When Mg2Cd2S3Te [No. 47] (8 GPa) is calculated with r2SCAN meta-GGA, the cell volume per atom is 19.5 Å³/atom.
We ran DFT (PBEsol) on tetragonal tungsten(VI) oxide [No. 130] and found that its cell volume per atom is 13.6 Å³/atom. When WO3 (P4/ncc) is measured, the volume is 13.74 Å³/atom (diffraction).
We ran DFT (PBE) on SnPb4Se5 [No. 139] (+0.8% uniaxial strain parallel to [001]) and found that its cell volume per atom is 29.8 Å³/atom.
We ran optB88-vdW on SnSi2Ge3 [No. 44] (-0.5% uniaxial strain parallel to [001]) and found that its cell volume per atom is 24.5 Å³/atom.
When NaMn5F12 [Cmmm] is calculated with PBE+U, the cell volume per atom is 13.6 Å³/atom.
We ran DFT (PBEsol) on HfSiC2 [R3m] (-3% biaxial strain in the (0001) plane) and found that its cell volume per atom is 12.4 Å³/atom.
We ran CHGNet 0.3.0 (machine-learned potential) on TlSe-type TlInTe2 [I4/mcm] and found that its cell volume per atom is 36.0 Å³/atom. Experimentally, TlInTe2 (I4/mcm) has a volume of 32.38 Å³/atom (diffraction).
We ran DFT (PBEsol) on Si2CSn [Pmm2] (at 2.5 GPa) and found that its cell volume per atom is 16.8 Å³/atom.
We ran AM05 on Sn2ZnCdO6 [No. 146] and found that its cell volume per atom is 12.3 Å³/atom.
We ran LAK on zirconium nitride (ZrN) [No. 194] (initial symmetry P63/mmc) and found that its cell volume per atom is 12.4 Å³/atom. Experimentally, ZrN (Fm-3m) has a volume of 11.99 Å³/atom (diffraction).
When GaCrBa2O5 [No. 74] is calculated with PBE+U, the cell volume per atom is 14.9 Å³/atom.
We ran DFT (PBEsol) on CsKBrI [P4mm] (-2% biaxial strain in the (100) plane) and found that its cell volume per atom is 45.6 Å³/atom.
We ran DFT (PBEsol) on MoW [No. 146] (under biaxial strain of -3.6% in the (10-10) plane) and found that its cell volume per atom is 15.3 Å³/atom.
When WMo3Se4Te4 [Pm] (+0.75% biaxial strain in the (001) plane) is calculated with rev-vdW-DF2, the cell volume per atom is 23.2 Å³/atom.
When NiMn3Ag4O8 [No. 12] is calculated with PBE+U, the cell volume per atom is 11.9 Å³/atom.
When CSn5 [No. 44] (2 GPa) is calculated with PET-OMat-S (machine-learned potential), the cell volume per atom is 27.6 Å³/atom.
When Ti2LaKO6 [No. 38] is calculated with DFT (PBE), the cell volume per atom is 12.3 Å³/atom.
When MoCrTaC3 [No. 156] is calculated with MACE-MPA-0 (machine-learned potential), the cell volume per atom is 10.0 Å³/atom.
We ran DFT (PBEsol) on orthorhombic MgSiN2 [Pna21] and found that its cell volume per atom is 10.7 Å³/atom.
When LiIn2 [P-3m1] is calculated with PBE+D3(BJ), the cell volume per atom is 21.9 Å³/atom.
When MnMgTe2 [No. 115] (+2.4% uniaxial strain parallel to [001]) is calculated with DFT (PBE), the cell volume per atom is 32.8 Å³/atom.
We ran MS2 on AlGaN2 [No. 156] (-1% uniaxial strain parallel to [0001]) and found that its cell volume per atom is 11.1 Å³/atom.
When SiGe [No. 119] is calculated with DFT (PBEsol), the cell volume per atom is 16.6 Å³/atom.
When ZrHfCN [No. 160] (under biaxial strain of -3% in the (0001) plane) is calculated with DFT (PBEsol), the cell volume per atom is 11.6 Å³/atom.
We ran rigid-ion Morse (force field) on SnTiBa2O6 [No. 225] and found that its cell volume per atom is 13.4 Å³/atom.
We ran rev-vdW-DF2 on MoTiSe4 [No. 187] (6 GPa) and found that its cell volume per atom is 19.1 Å³/atom.
When Fe2Mn [No. 12] (under biaxial strain of -1.6% in the (010) plane) is calculated with MACE-MPA-0 (machine-learned potential), the cell volume per atom is 10.4 Å³/atom.
We ran DFT (PBEsol) on Ru3OsAs8 [No. 12] and found that its cell volume per atom is 16.6 Å³/atom.
We ran LAK on CuAlTe2 [P3m1] and found that its cell volume per atom is 29.1 Å³/atom.
When MoWS2Se2 [No. 8] (under biaxial strain of -0.5% in the (100) plane) is calculated with DFT-LDA, the cell volume per atom is 18.4 Å³/atom.
When Fe3TlO6 [No. 13] is calculated with PBE+U, the cell volume per atom is 13.1 Å³/atom.
We ran PET-OMAD-S (machine-learned potential) on Sn2GePb2 [No. 44] and found that its cell volume per atom is 34.8 Å³/atom.